Calculated properties

ordered Cd₀.₅Zn₀.₅S (space group #160) by PET-MAD-S 1.6+D3(BJ) (machine-learned potential) -> volume 22 Å³/atom
Au₂NiPd (space group #123) by EAM (force field) -> volume 15 Å³/atom
Zr3C2 (space group R-3c) by DFT (r2SCAN) -> volume 15 Å³/atom
NiPtSi₂ (space group #31) by MACE-MPA-0 (machine-learned potential) -> volume 14 Å³/atom
HfTi₂ (space group #12) by PET-OMat-S (machine-learned potential) -> volume 19 Å³/atom
cubic caesium lead fluoride (space group #221) by DFT-PBEsol -> volume 22 Å³/atom; vs measured: volume 21.77 Å³/atom (diffraction)
Al₂InN₄Y (space group #65) by PW91 -> volume 12 Å³/atom
Ni2Cu3 (space group Immm) by EAM (force field) -> volume 12 Å³/atom
TaW6 (space group Fmmm) by DFT (r2SCAN) -> volume 16 Å³/atom
Sc2TaNbO8 (space group C2) by DFT (LDA) -> volume 10 Å³/atom
AlGaHf₄Zr₂ (space group #25) by DFT (LDA) -> volume 20 Å³/atom
AsBe₂K₂P (space group #187) by DFT-PBEsol -> volume 21 Å³/atom
CaCdSi2O6 (space group C2/c) by PET-OMat-S (machine-learned potential) -> volume 13 Å³/atom
In2Ga3As5 (space group C2) by MACE-MPA-0 (machine-learned potential) -> volume 26 Å³/atom
W2MoS6O3 (space group Cmmm) by DFT-PBE -> volume 23 Å³/atom
AlLuO₈Ta₂ (space group #71) by SevenNet-0 (machine-learned potential) -> volume 12 Å³/atom
MgO (space group Fm-3m) by MACE-MPA-0 (machine-learned potential) -> volume 10 Å³/atom; vs measured: volume 9.34 Å³/atom (diffraction)
hafnium dioxide (HfO₂) (space group #137) by MACE-MPA-0+D3(BJ) (machine-learned potential) -> volume 11 Å³/atom; vs measured: HfO2 (P21/c): volume 11.53 Å³/atom (diffraction)
tungsten dinitride (WN₂) (space group #194) by DFT-PBEsol -> volume 9 Å³/atom; vs measured: WN2 (R-3m): volume 13.18 Å³/atom (diffraction)
Al2AsP (space group P-4m2) by DFT (r2SCAN) -> volume 22 Å³/atom
GaInO3 (space group R-3) by DFT (r2SCAN) -> volume 11 Å³/atom; vs measured: GaInO3 (P63/mmc): volume 11.42 Å³/atom (diffraction)
smithsonite (zinc(II) carbonate) by DFT (LDA) -> volume 9 Å³/atom; vs measured: volume 9.39 Å³/atom (diffraction)
MgO₄SnZn (space group #74) by DFT-PBE -> volume 12 Å³/atom
GeMgS₄Zn (space group #74) by DFT (r2SCAN) -> volume 20 Å³/atom
zinc-blende Si₀.₅Ge₀.₅ (space group #216) by vdW-DF-cx -> volume 22 Å³/atom
O₂PbZn (space group #152) by DFT-PBEsol -> volume 15 Å³/atom
hafnium(IV) selenide (HfSe₂) (space group #14) by DFT (r2SCAN) -> volume 23 Å³/atom
Au₄In₄Sb₃Sn (space group #38) by DFT (r2SCAN) -> volume 25 Å³/atom
ordered Mg₀.₅Zn₀.₅O (space group #156) by DFT-PBEsol -> volume 12 Å³/atom
Lu₃Os₈Sc (space group #156) by DFT (r2SCAN) -> volume 17 Å³/atom
Ge₂HfSi₂Ti (space group #5) by PET-OMat-S (machine-learned potential) -> volume 16 Å³/atom
CeOPRu (space group #129) by DFT-PBEsol -> volume 15 Å³/atom